compound  symmetry  method  volume [Å³/atom]  observed
Cs3KRb2O6  Imm2  SevenNet-l3i5 (machine-learned potential)  25.2  -
HfZr4Zn5  P4/mmm  PET-OMat-S (machine-learned potential)  18.5  -
face-centered cubic Nb  -  GFN1-xTB (tight binding)  19.2  Nb (Im-3m): volume 18.56 Å³/atom (diffraction)
RbKSc2P2O  I4mm  SevenNet-l3i5 (machine-learned potential)  23.4  -